With r2SCAN, we obtain for copper tin antimonide (CuSnSb) (#156) a lowest ω_opt(Γ) (< 0 if imaginary) of 92.08 cm^-1.

With r2SCAN+D4+SOC, we obtain for silver oxide (Ag₂O₃) (#43) (uniaxial [001] strain of -1.5%) a cell volume per atom of 12 A^3/atom. Experimentally, unstrained Ag2O3 (Fdd2) has a volume of 12.36 Å³/atom (diffraction).

With PBEsol, we obtain for CoAuSn2 (P-3m1) a resistivity ρ at 300 K of 11 uOhm cm.

Calculations on ordered Cs₀.₅K₀.₅TlO (#8) with N12 yield a conduction-band effective mass of 0.49 m_0.

Calculations on BaNiSn₃ intermetallic (#107) with r2SCAN yield a density of states within about 0.2 eV of the Fermi energy of 0.357 states/eV per atom.

With HSE06, we obtain for ScYCTe (#164) (fixed YScCSe cell) a computed band gap of 0.0 eV.

With PET-OMat-S (machine-learned potential), we obtain for TiPtAl intermetallic (#194) an enthalpy of formation of -0.9 eV per atom.

With HSE06, we obtain for Rb5CuSbAs (R3m) an enthalpy of formation of -0.4 eV per atom.

With PET-MAD-S 1.6 (machine-learned potential), we obtain for HfNbCu intermetallic (#129) a lowest ω_opt(Γ) (< 0 if imaginary) of 61.13 cm^-1.

With HSE06, we obtain for terbium ruthenium boride (TbRu₂B₂) (#139) a cell volume per atom of 15 A^3/atom.

Calculations on Ti3MoN2 (Imm2) with LDA (remark: doubtful: the average over energy may be far from the value at the Fermi level itself, and can even change the other way) yield a density of states within about 0.2 eV of the Fermi energy of 0.720 states/eV per atom.

Calculations on ZnHg4Te5 (R3m) with HISS yield a cell volume per atom of 33 A^3/atom.

Calculations on KBTiO4 (I-4) with PBEsol (remark: doubtful: two programs disagree under PBEsol) yield a c44 of -77.88 GPa.

Calculations on indium aluminum phosphide (InAl₅P₆) (#146) with r2SCAN yield a cell volume per atom of 21 A^3/atom.

With rVV10, we obtain for AuNO₂F₆ (#10) (under 1 GPa) a computed direct gap E_g,dir of 1.779 eV.

With PET-OMAD-S (machine-learned potential), we obtain for MgSi2 (R-3m) a c44 of 37.66 GPa, an isotropic Poisson ratio (VRH) of 0.234, a polycrystalline P-wave velocity of 7.306 km s⁻¹, a transverse sound velocity v_t of the polycrystalline aggregate of 4.306 km s⁻¹ and a Debye temperature Θ_D from the average sound velocity of 533.9 K.

Calculations on BaSb₂O₆ (#12) with PBEsol yield an average high-frequency dielectric constant of 3.751 and a directionally averaged long-wavelength refractive index of 1.937.

With PBEsol, we obtain for Cu₃PSe₄ (#215) (remark: without LO-TO splitting) a highest-frequency Γ mode without LO–TO splitting of 309 cm^-1.

With PBEsol, we obtain for InTlSr₂Br₂Cl₄ (#1) a cell volume per atom of 34 A^3/atom.

Calculations on silver gold cobalt oxide (Ag₂AuCoO₄) (#6) with mBEEF yield a maximum local spin moment of 1.587 Bohr magnetons.

With HSE06, we obtain for Al₄NPAs₂ (#111) (under biaxial strain of +2% in the (001) plane, other dimensions fixed) a ⟨d_NN⟩ of 2.181 Å, a minimum distance from N to its nearest neighbors of 2.035 Å and a largest N–ligand distance in the first coordination shell of 2.035 Å.

With PBEsol, we obtain for open-framework Si (Si24) (strained +2.25% in shear between [010] and [001]) (remark: without LO-TO splitting) a highest-frequency Γ mode without LO–TO splitting of 528 cm^-1. In the lab, unstrained Si (Fd-3m) shows a highest zone-centre phonon of 521 cm⁻¹ (at room temperature, by Raman spectroscopy).

Calculations on calcium hafnium phosphide (CaHfP) (#129) with r2SCAN yield a product of resistivity and electron mean free path along the c direction of 281.0 10⁻¹⁶ Ω m².

Calculations on InB₄P₅ (#160) with PET-OMat-S (machine-learned potential) yield a c11 of 242.7 GPa, a c12 of 52.54 GPa, a c13 of 11.83 GPa, a c33 of 100.8 GPa and a c44 of -35.00 GPa.

With PBEsol, we obtain for Nb4ZnAlN2 (P-6m2) a cell volume per atom of 14 A^3/atom.

Calculations on TaSi2C3 (Imm2) with HSE06 yield a density of states within about 0.2 eV of the Fermi energy of 0.237 states/eV per atom, a modulus of rigidity (Hill average) of 100.4 GPa, a polycrystalline Young's modulus (Hill) of 261.8 GPa, an isotropic Poisson ratio (VRH) of 0.303, a polycrystalline P-wave velocity of 7.346 km s⁻¹ and a transverse sound velocity v_t of the polycrystalline aggregate of 3.903 km s⁻¹.

Calculations on YCu₄Ag intermetallic (#216) with HSE06 yield an enthalpy of formation of -0.2 eV per atom.

With r2SCAN, we obtain for sodium lithium thallium iodide (NaLi₂TlI₄) (#65) an average high-frequency dielectric constant of 3.913 and a directionally averaged long-wavelength refractive index of 1.978.

Calculations on SrPbS2 (P4/mmm) with r2SCAN yield a cell volume per atom of 27 A^3/atom.

Calculations on ordered Cd₀.₂₅Hg₀.₇₅S (#215) (fixed MgHg₃S₄ cell) with r2SCAN yield a lowest ω_opt(Γ) (< 0 if imaginary) of 10.65 cm^-1.

Calculations on hafnium niobium carbide (HfNbC₂) (#59) with PET-OMAD-S (machine-learned potential) (remark: without LO-TO splitting) yield a highest-frequency Γ mode without LO–TO splitting of 644 cm^-1.

With PBEsol, we obtain for indium niobium oxide (InNbO₄) (#13) (under 2 GPa) a lowest ω_opt(Γ) (< 0 if imaginary) of 116.8 cm^-1.